VMo8 (I4/mmm), +1.6% equibiaxial strain in (001); BEEF-vdW; volume: 16 Å³ per atom
tetragonal InTe (I4/mcm), +0.8% uniaxial strain along [001]; DFT-PBEsol; volume: 31 Å³ per atom [experiment: unstrained InTe (Fm-3m): volume = 29.22 Å³/atom (diffraction)]
NaAgTa2N4 (C2), C2 site ordering; DFT-PBEsol (remark: doubtful: it relaxed to a cell whose proportions differ from the given one's by over 8%); volume: 15 Å³ per atom
FeGeAl (I4mm); DFT (LDA); volume: 12 Å³ per atom
GaAl2B2Sb5 (R3m), at 6 GPa; DFT-r2SCAN; volume: 23 Å³ per atom
BaSr4La (Amm2); DFT-PBEsol; volume: 48 Å³ per atom
Li6PO5I (F-43m), +3% equibiaxial strain in (001); DFT-PBEsol; volume: 12 Å³ per atom
RaP2O6 (P-31m); DFT-PBEsol; volume: 12 Å³ per atom
B20 RhSn, pressure: 1.5 GPa; DFT-PBEsol; volume: 17 Å³ per atom [experiment: RhSn (P213) at ambient pressure: volume = 16.92 Å³/atom (diffraction)]
CsCaBiBr6 (P312); DFT-PBEsol; volume: 42 Å³ per atom
Co2GaGe (Fm-3m); SCAN; volume: 12 Å³ per atom
BaSrTa2O6 (P4/mmm); mBEEF; volume: 13 Å³ per atom
Ti8CdCu3 (C2/m), +2.4% axial strain in the [001] direction; DFT-r2SCAN; volume: 16 Å³ per atom
Co4Mn3 (R-3m); DFT-PBEsol; volume: 10 Å³ per atom
Nb10Mo (C2/m); DFT-PBEsol; volume: 17 Å³ per atom
Bi2Sb2STe5 (P2/m), +0.5% biaxial strain in the (001) plane; r2SCAN+D3(BJ); volume: 33 Å³ per atom
CsGdS2 (R-3m); DFT-r2SCAN; volume: 30 Å³ per atom [experiment: volume = 29.41 Å³/atom (293 K, diffraction)]
Y3HfO (Pm-3m); MS-PBEl; volume: 23 Å³ per atom
PdNi6Sn4 (P3m1); DFT-PBEsol; volume: 15 Å³ per atom
BaPb4Te5 (Immm); DFT-PBEsol; volume: 35 Å³ per atom
C14H6Br2O2 (P-1), pressure: 6 GPa; PET-OMat-S+D3(BJ) (machine-learned potential); volume: 9 Å³ per atom [experiment: C14H6Br2O2 (P-1) at ambient pressure: volume = 11.91 Å³/atom (100 K, diffraction)]
VCd3 (Pm-3m), -1% axial strain in the [110] direction; MACE-MPA-0 (machine-learned potential) (remark: not the ground state); volume: 20 Å³ per atom
Cu (Fm-3m), +3% uniaxial strain along [001]; DFT-r2SCAN; volume: 12 Å³ per atom [experiment: unstrained Cu (Fm-3m): volume = 11.81 Å³/atom (diffraction)]
Ir2Ni (Pnma); MACE-MPA-0 (machine-learned potential); volume: 13 Å³ per atom
NaLaIn2I6 (R3), -4.5% axial strain in the [0001] direction; DFT-r2SCAN; volume: 45 Å³ per atom
SnBr2I2 (C2/c), pressure: 0.5 GPa; PET-OMAD-S+D3(BJ) (machine-learned potential); volume: 34 Å³ per atom
Hf2ZrGeSe8 (Cmmm); DFT-r2SCAN; volume: 26 Å³ per atom
ordered In0.3Ga0.1Al0.6As0.6Sb0.4 (C2), +2% axial strain in the [100] direction; PET-OMAD-S (machine-learned potential); volume: 27 Å³ per atom
D022 NbPd3, +3% equibiaxial strain in (110); PET-OMAD-S (machine-learned potential); volume: 16 Å³ per atom [experiment: unstrained NbPd3 (I4/mmm): volume = 15.01 Å³/atom (diffraction)]
SrMnNiGe2 (F222), I-4m2 site ordering; PET-OMat-S (machine-learned potential); volume: 19 Å³ per atom
1T-HfS2 (P-3m1), +2% uniaxial strain along [0001]; HSE06+D3; volume: 23 Å³ per atom
WTa5Ti2 (P-4m2); DFT-r2SCAN; volume: 18 Å³ per atom